Simulation summary

According to PBE, the (100) face of ferroelectric orthorhombic zirconium(IV) oxide (10.5 Å thin film) (remark: doubtful: a label or description may not fit the structure that was computed) has an ionization potential of 7.29 eV. At the PBE level, the (100) face of monoclinic InScO₃ (C2/m) (11.6 Å thin film) shows an ionization potential of 6.13 eV. At the HSE06@PBE level, the (001) face of monoclinic hafnium(IV) selenide (P2₁/c) (6.6 Å thin film) shows an ionization potential of 6.59 eV. According to HSE06@PBE, the (0001) face of β-trisilicon tetranitride (5.9 Å thin film) has an ionization potential of 7.04 eV. At the LDA level, an atomically thin sheet of BiSbSTe₂ shows an ionization potential of 5.45 eV. According to LDA, a (101̄0) thin film of GaAl₅N₆ (film thickness ca. 9 Å, Miller–Bravais indices {11-20} in the hexagonal parent, In substitution at the outermost Al positions) has an ionization potential of 5.51 eV. According to PBEsol, a sheet of TiHf2S6 has an ionization potential of 6.08 eV. At the rev-vdW-DF2 level, an atomically thin sheet of orthorhombic silver(I) nitrite (Imm2) (3-layer) shows an ionization potential of 6.67 eV. According to LDA, the (110) face of tetragonal ScAlN₂ (P4/mmm) (8.6 Å thin film) has an ionization potential of 3.94 eV. At the HSE06@PBE level, the (010) face of monoclinic SnSiO₄ (Pc) (16.0 Å thin film) shows an ionization potential of 9.65 eV. At the PBEsol level, the (10-10) surface of PbCa2F6 (P-3m1) (13.7 Å film) shows an ionization potential of 6.59 eV. At the RPBE level, an atomically thin sheet of ZrTiSn₂S₈ shows an ionization potential of 6.44 eV. Experiment gives GaN (P63mc) an ionisation energy of 7.5 eV (p-type; sum of electron affinity and band gap). At the PBE level, the (110) face of zinc blende gallium mononitride (F4̄3m) (11.3 Å thin film) shows an ionization potential of 5.74 eV. According to HSE06, the (112̄0) face of trigonal InGa₂SbAs₂ (P3m1) (8.6 Å thin film) has an ionization potential of 5.24 eV. According to LDA, the (112̄0) face of trigonal MgCdZnO₃ (P3m1) (7.9 Å thin film) has an ionization potential of 5.54 eV. At the PBE level, the (112̄0) face of rhombohedral SnSi₃ (R3m) (d_slab = 4.1 Å, hydrogen termination) shows an ionization potential of 5.10 eV. According to r2SCAN, an atomically thin sheet of monoclinic In₄Te₂SeS (Cm) (1 monolayer) (remark: doubtful) has an ionization potential of 5.51 eV. According to PBEsol, the (010) face of orthorhombic In₂AlPSb₂ (Imm2) (8.8 Å thin film) has an ionization potential of 4.56 eV. At the MS2 level, a sheet of SnPtS4 (C2/m) (1 layer) shows an ionization potential of 6.36 eV. In experiments on InSb (F-43m), the ionisation energy is 4.8 eV (photoemission threshold). According to LDA, the (10-10) surface of wurtzite InSb (P63mc) (15.7 Å film) has an ionization potential of 4.67 eV. According to BLYP, the (001) face of tetragonal Sc₂GaN₃ (I4/mmm) (13.2 Å thin film) has an ionization potential of 3.23 eV. According to r2SCAN+D3(BJ), an atomically thin sheet of monoclinic Pb₃SnI₈ (P2/m) (2-layer) has an ionization potential of 6.17 eV. At the LDA level, an atomically thin sheet of Ge₄STe₂Se shows an ionization potential of 4.32 eV. At the LDA level, the (11-20) surface of GaAlP2 (P3m1) (5.7 Å film) shows an ionization potential of 5.89 eV. Experimentally, Sb2Se3 (orthorhombic, Pbnm setting, Pnma) has an ionisation energy of 5.13 eV ((100) face, XPS valence band edge and secondary electron cut-off). At the RPBE+D3(BJ) level, an atomically thin sheet of orthorhombic diantimony triselenide (Pnma) (1 monolayer) shows an ionization potential of 5.24 eV. According to PBE, the (100) face of tetragonal Cd₃STe₂ (I4̄m2) (6.8 Å thin film) has an ionization potential of 5.29 eV. At the PBE level, the (112̄0) face of rhombohedral InGaPAs (R3m) (6.2 Å thin film) shows an ionization potential of 5.12 eV. According to r2SCAN, the (112̄0) face of rhombohedral CsCrS₂ (R3̄m) (7.3 Å thin film) has an ionization potential of 3.09 eV. According to BLYP, the (010) face of monoclinic magnesium metavanadate (C2/m) (5.2 Å thin film) has an ionization potential of 7.35 eV. At the PBE level, the (110) surface of MgLiBi (F-43m) (9.3 Å film) (remark: doubtful: the cells may differ in a second way, such as a distortion that only some of them made, so their differences needn't come from the stated change) shows an ionization potential of 4.09 eV. As measured, GaSe (P-6m2) has an ionisation energy of 5.4 eV (ultraviolet photoemission in ultrahigh vacuum). At the HSE06@PBE level, an atomically thin sheet of epsilon-gallium monoselenide (2-layer) shows an ionization potential of 5.85 eV. According to PBEsol, the (112̄0) face of trigonal CdHgSeTe (P3m1) (4.4 Å thin film) has an ionization potential of 5.42 eV.